Simulation summary

According to PET-OMat-S (machine-learned potential), ordered Cd₀.₅Hg₀.₅Se in No. 156 has a mean atomic volume of 30 A^3/atom.

According to MACE-MPA-0 (machine-learned potential), NaInSe2 in R-3m has a mean atomic volume of 25 A^3/atom. Measurements on it find a volume of 23.79 Å³/atom (diffraction).